Compound & Space group & Theory & Calculated energy gap [eV] & lab value \\
\hline
Sr$_2$Bi$_2$S$_5$ & No. 164 & HSE & 1.79 & - \\
Ag8In7RhTe8Se8 & C2 & r²SCAN+rVV10 & 0.14 & - \\
Ag2W2O7 & P-1 & HSE & 3.69 & - \\
Ga$_{14}$AlWO$_{24}$ & No. 1 & r²SCAN & 0.00 & - \\
Cu$_2$SiSe$_2$S & No. 44 & r²SCAN+rVV10 & 0.00 & - \\
SrY$_2$Se$_4$ & No. 62 & HSE & 2.21 & - \\
double perovskite Sr$_2$CaTeO$_6$ & - & HSE & 5.39 & band gap 3.75 eV (monoclinic double perovskite, ceramic, UV-vis diffuse reflectance) \\
Hg$_2$CdSe$_2$S & No. 36 & HSE06+D3 & 0.67 & - \\